First-principles data

MgTiNi2H6 (Amm2); r2SCAN; calculated density: 4.51 g/cm^3; formation energy with respect to competing phases: 33 meV atom⁻¹; cohesive energy: 3.22 eV/atom; total density of states (TDOS) at E_F: 0.22 per eV per atom
GdPtP (#187); r2SCAN; maximum on-site magnetic moment: 7.09 μB; saturation magnetization: 1.45 T; magnitude of the spin polarisation of the Fermi-level density of states: 16 %; ferromagnetic stabilization energy relative to the lowest competing magnetic order: 21 meV per magnetic atom
Ac2NiFeO6 (#148); r2SCAN+U; magnetization M: 0.60 μ_B/atom
Sr2Pd3Si (#166); r2SCAN; calculated density: 7.28 g/cm^3; formation energy with respect to competing phases: 52 meV atom⁻¹; cohesive energy: 4.11 eV/atom; total density of states (TDOS) at E_F: 0.41 per eV per atom
MgRu (#123); r2SCAN (remark: the magnetic order is undecided); maximum on-site magnetic moment: 1.37 μB; saturation magnetization: 0.00 T; magnitude of the spin polarisation of the Fermi-level density of states: 0.0 %; ferromagnetic stabilization energy relative to the lowest competing magnetic order: -2.9 meV per magnetic atom
SrPS3 (#14); r2SCAN; calculated density: 2.94 g/cm^3; cohesive energy: 4.13 eV/atom
full-Heusler Li2TlBi; PBE; magnetization M: 0.00 μ_B/atom
VBr3 (#193); r2SCAN+U+rVV10; calculated density: 4.26 g/cm^3; formation energy with respect to competing phases: 34 meV atom⁻¹; vs observed: VBr3 (R-3): density = 4.2 g/cm³ (293 K, pyknometry)
K2Pb2Se3 (#199); r2SCAN+rVV10; mean atomic volume: 30.0 Å³/atom
chalcopyrite ZnSiN2; HSE06; calculated electronic band gap: 4.59 eV
NbV3O4 (#3); r2SCAN+U (remark: the magnetic order is undecided); maximum on-site magnetic moment: 2.07 μB; saturation magnetization: 0.00 T; ferromagnetic stabilization energy relative to the lowest competing magnetic order: -243 meV per magnetic atom
YbAuSn (#189); PBE; mean atomic volume: 23.9 Å³/atom; vs observed: YbAuSn (Imm2): volume = 23.23 Å³/atom (diffraction)
RbKO (#129); r2SCAN; calculated density: 3.38 g/cm^3; formation energy with respect to competing phases: 20 meV atom⁻¹; cohesive energy: 2.57 eV/atom
CsTlPb2F6 (#225); PBE; calculated density: 6.18 g/cm^3; formation energy with respect to competing phases: 41 meV atom⁻¹; cohesive energy: 3.83 eV/atom
GdLuGa2Al4 (P4/mmm); r2SCAN; calculated density: 6.49 g/cm^3; formation energy with respect to competing phases: 54 meV atom⁻¹; cohesive energy: 4.00 eV/atom; total density of states (TDOS) at E_F: 0.30 per eV per atom
TiCoBe2 (F-43m); r2SCAN; calculated density: 4.83 g/cm^3; formation energy with respect to competing phases: 111 meV atom⁻¹; cohesive energy: 4.44 eV/atom; total density of states (TDOS) at E_F: 0.44 per eV per atom
Cu3BSe4 (#121); HSEsol; magnetization M: 0.09 μ_B/atom
Li2HfMoO4 (#119); r2SCAN; maximum on-site magnetic moment: 1.06 μB; saturation magnetization: 0.27 T; magnitude of the spin polarisation of the Fermi-level density of states: 40 %; ferromagnetic stabilization energy relative to the lowest competing magnetic order: 0.0 meV per magnetic atom
CuCrF6 (#148); r2SCAN+U; mean atomic volume: 11.2 Å³/atom
LaPdZn4Ge2 (#123); r2SCAN; incompressibility: 88 GPa
Li3Mg2ZnN3 (#44); r2SCAN; r2SCAN-calculated ε_inf: 5.00
Ba3Se2Cl2 (#166); G₀W₀@r2SCAN, before the exciton; calculated fundamental gap from G0W0 without electron–hole interaction: 4.60 eV
NaPS3 (#20); r2SCAN; magnetization M: 0.00 μ_B/atom
Zr4PtSi2 (Cmmm); r2SCAN; mean atomic volume: 18.8 Å³/atom